RuCoPd2Si8 (P4mm), ε_biax = +3% in the (001) plane; r2SCAN+rVV10; DOS within ~0.4 eV of E_F: 0.280 states/eV per atom
HfPdSi (Pnma); PET-OMat-S (machine-learned potential); heat of formation: -0.94 eV/atom
zinc-blende CdTe (F-43m), +1% uniaxial strain along [001], other dimensions held; DFT (r2SCAN); calculated lowest direct bandgap: 1.112 eV; vs expt.: unstrained CdTe (zincblende, F-43m): band gap 1.49 eV (298 K, direct)
SnSiN2O (Cc); DFT-PBE (remark: without LO-TO splitting); highest phonon wavenumber at q = 0 (without LO–TO splitting): 931 1/cm
LiAlS2 (lithium aluminum disulfide) (P3m1), ε_biax = +1.5% in the (0001) plane; PET-OMat-S (machine-learned potential) (remark: without LO-TO splitting); highest phonon wavenumber at q = 0 (without LO–TO splitting): 555 1/cm
ZnSnO3 (zinc tin trioxide) (R32), ε_biax = +1.2% in the (0001) plane; HSE06@PBE; calculated band gap: 2.64 eV; vs expt.: ZnSnO3 (phase not stated): band gap 3.5 eV (1e+20 carriers per cm³)
Ti4MoN5 (R-3m), -1.5% uniaxial deformation along [0001]; PET-OMAD-S (machine-learned potential); strain energy E_s: 1.521 meV atom⁻¹; uniaxial stress σ (positive in tension): -3.531 GPa
InOBr (Pmmn), +4.5% uniaxial strain along [010], other dimensions held; PBE+D3(BJ) (remark: without LO-TO splitting); highest phonon wavenumber at q = 0 (without LO–TO splitting): 521 1/cm
Sb2O3 (diantimony trioxide) (P42/mcm), lattice parameters set to Y2O3 values; rSCAN; calculated band gap: 0.00 eV; vs expt.: unstrained Sb2O3 (phase not stated): band gap 4.2 eV
cristobalite-type aluminum orthophosphate (I-4); PET-OMAD-S+D3(BJ) (machine-learned potential); volume: 14.9 Å^3/atom; vs expt.: AlPO4 (P3221): volume 12.88 Å³/atom (298 K, diffraction)
SnCdTe2 (P-6m2), at 6 GPa; DFT-PBE; DOS within ~0.2 eV of E_F: 0.446 states/eV per atom
A15 Mo3Ir, +1.5% biaxial strain in (110), no Poisson relaxation; DFT-PBEsol; DOS within ~0.2 eV of E_F: 1.233 states/eV per atom; strain energy E_s: 13.87 meV atom⁻¹; direction-averaged in-plane stress σ_ip (positive for tension): 9.632 GPa
Ag2NiV3O8 (R-3m); DFT (r2SCAN); magnetization M: 0.36 μB/atom
LuYAl2O6 (P-3m1); DFT-PBEsol; calculated lowest direct bandgap: 3.985 eV
Pb3SSe2 (Immm); DFT-PBEsol; polycrystalline shear modulus in the Voigt-Reuss-Hill approximation: 30.86 GPa; Young's modulus (Voigt–Reuss–Hill average): 78.14 GPa; ν_H: 0.266; longitudinal sound speed in the polycrystalline material: 3.443 km s⁻¹; polycrystalline shear wave velocity: 1.944 km s⁻¹
CuGaSSe (Pmm2), ε_biax = -2% in the (001) plane; DFT-PBE; strain energy E_s: 4.797 meV atom⁻¹; direction-averaged in-plane stress σ_ip (positive for tension): -1.818 GPa
HfNbO4 (Cmmm); SevenNet-0 (machine-learned potential); volume: 12.6 Å^3/atom
Hg6S3Se2Te (Cm); DFT-PBEsol; Hg-site bond length averaged over the 4 nearest neighbours: 2.635 angstrom
Co4MgGe (P-6m2), under 10 GPa; DFT (LDA); DOS within ~0.2 eV of E_F: 1.586 states/eV per atom; spin polarization around the Fermi energy: -57.76 %; largest single-site spin moment (m_max): 1.095 μB
VTaO4 (I41md), ε_biax = -1% in the (001) plane; PET-OMat-S (machine-learned potential); volume: 11.4 Å^3/atom
ZrSe2 (zirconium(IV) selenide), isolated sheet, uniaxial strain ε_yy = +6%, y in-plane and ⊥ shortest lattice vector; DFT-PBEsol; average nearest-neighbor distance ⟨d_NN⟩: 2.679 angstrom; thickness d from the bottommost to the topmost atom: 3.072 angstrom; d_min(Zr–first shell): 2.679 angstrom; first-shell Zr bond distance (max.): 2.731 angstrom; lateral strain ε_lat (in-plane): -0.944 %
Ba2ZrTiO6 (Amm2); WC; volume: 13.6 Å^3/atom
Fe3NiN (Pm-3m), -1.5% uniaxial deformation along [110]; DFT-PBEsol (remark: doubtful); N(E_F): 1.117 states/eV per atom
Ag11CuSn4 (Amm2), +2.4% biaxial strain in the (001) plane; DFT-PBE; DOS within ~0.4 eV of E_F: 0.280 states/eV per atom; strain energy E_s: 4.621 meV atom⁻¹; direction-averaged in-plane stress σ_ip (positive for tension): 1.705 GPa
WTaS3Te, isolated sheet; WC; DOS within ~0.2 eV of E_F: 0.423 states/eV per atom
Ta2MoHg (Fm-3m); DFT (r2SCAN) (remark: doubtful); N(E_F): 0.162 states/eV per atom; average electron speed at the Fermi level: 2.333 10⁵ m/s
In4Sb3N (P-43m); PET-OMat-S (machine-learned potential); volume: 30.3 Å^3/atom
PbSnPBi (R3m), under 1 GPa; DFT-PBE; volume: 33.6 Å^3/atom
rock-salt MgSe (Fm-3m), -1.2% biaxial strain in the (111) plane; HSE06@PBE; calculated band gap: 2.67 eV; vs expt.: unstrained MgSe (zinc blende, F-43m): band gap 4.05 eV (300 K)
TaSe2 (tantalum(IV) selenide), isolated sheet, uniaxial strain of +0.75% parallel to the shortest primitive vector; DFT-PBEsol; electron work function: 5.50 eV
GeSi11 (Cm); HSE06@PBE; calculated lowest direct bandgap: 1.652 eV
HfC (P63mc); PET-OMAD-S (machine-learned potential); volume: 14.5 Å^3/atom